{"formula": "Sc2(CN2)3", "sg": "R-3c, No. 167", "xc": "HSE06", "calculated smallest direct band-gap energy E_g,dir [eV]": 4.71, "calculated energy gap including spin-orbit interaction [eV]": 4.67}
{"formula": "Pb2Zr3Se8", "sg": "C2/m, No. 12", "xc": "r²SCAN+rVV10", "calculated smallest direct band-gap energy E_g,dir [eV]": 1.26, "calculated energy gap including spin-orbit interaction [eV]": 0.92}
{"formula": "Na2CdPaSe4", "sg": "P2/m, No. 10", "xc": "r²SCAN+rVV10", "calculated smallest direct band-gap energy E_g,dir [eV]": 0.72, "calculated energy gap including spin-orbit interaction [eV]": 0.55}
{"formula": "K2TlUBr8", "sg": "P2/m", "xc": "r²SCAN+U", "calculated smallest direct band-gap energy E_g,dir [eV]": 0.55}
{"formula": "C10H14CoN8O2", "sg": "P-1", "xc": "HSE06", "calculated smallest direct band-gap energy E_g,dir [eV]": 4.38}
{"formula": "TlTaS3", "sg": "Pnma, No. 62", "xc": "HSE06", "calculated smallest direct band-gap energy E_g,dir [eV]": 1.12, "calculated energy gap including spin-orbit interaction [eV]": 1.10, "calculated direct gap E_g,dir with spin-orbit coupling included [eV]": 1.12, "measured": "optical gap = 0.78 eV (at an unstated temperature)"}
{"formula": "CoPdPt2O6", "sg": "Cmmm, No. 65", "xc": "HSE06", "calculated smallest direct band-gap energy E_g,dir [eV]": 2.12, "calculated energy gap including spin-orbit interaction [eV]": 2.13}
{"formula": "MgHfO3", "sg": "R-3, No. 148", "xc": "HSE06", "calculated smallest direct band-gap energy E_g,dir [eV]": 6.78, "calculated energy gap including spin-orbit interaction [eV]": 6.74, "calculated direct gap E_g,dir with spin-orbit coupling included [eV]": 6.77}
{"formula": "Ba2TiS4", "sg": "P2_1/m, No. 11", "xc": "HSE06", "calculated smallest direct band-gap energy E_g,dir [eV]": 3.32, "calculated energy gap including spin-orbit interaction [eV]": 3.30}
{"formula": "Na4(O2)F5", "sg": "C2/m, No. 12", "xc": "HSE06", "calculated smallest direct band-gap energy E_g,dir [eV]": 2.10}
{"formula": "Ra2CoF6", "sg": "I4/mmm, No. 139", "xc": "r²SCAN+U", "calculated smallest direct band-gap energy E_g,dir [eV]": 3.84, "calculated energy gap including spin-orbit interaction [eV]": 3.83}
{"formula": "LiSr3Be3(BO3)3F4", "sg": "R3m, No. 160", "xc": "GW (G0W0 from r²SCAN)", "calculated smallest direct band-gap energy E_g,dir [eV]": 8.43, "spectral weight of the quasiparticle peak at the VBM": 0.81, "quasiparticle renormalization factor Z at the CBM": 0.88, "calculated energy gap including spin-orbit interaction [eV]": 8.42, "calculated direct gap E_g,dir with spin-orbit coupling included [eV]": 8.43}
{"formula": "C24H42As2Cl2Pd", "sg": "P-1", "xc": "HSE06", "calculated smallest direct band-gap energy E_g,dir [eV]": 3.55, "calculated energy gap including spin-orbit interaction [eV]": 3.51}
{"formula": "ZnGa2S4", "sg": "I-42m", "xc": "r²SCAN", "calculated smallest direct band-gap energy E_g,dir [eV]": 2.49}
{"formula": "NaLi2PuCl6", "sg": "R3, No. 146", "xc": "HSE06", "calculated smallest direct band-gap energy E_g,dir [eV]": 3.75}
{"formula": "Mn2MoSe4", "sg": "P1, No. 1", "xc": "HSE06", "calculated smallest direct band-gap energy E_g,dir [eV]": 0.26}